Simulation summary

GGA-PBE gives tetragonal CaNi2As2 (No. 139) a lattice parameter along the a axis of 4.103 Å, a unit cell dimension c of 10.02 Å, a theoretical density of 6.049 g cm⁻³, an average nearest-neighbour interatomic distance of 2.533 Å and a minimum nearest-neighbour distance of 2.370 Å. Experiment gives CaNi2As2 (I4/mmm) a = 4.053, c = 9.9 Å. rev-vdW-DF2 predicts that 2H-WTe2 has a lattice parameter along the a axis of 3.549 Å, a unit cell dimension c of 14.12 Å, a theoretical density of 9.467 g cm⁻³, an average nearest-neighbour interatomic distance of 2.743 Å and a mean interlayer distance of 7.058 Å. Experiment gives WTe2 (orthorhombic, Pmn21) a density of 9.43 g/cm³ (298 K).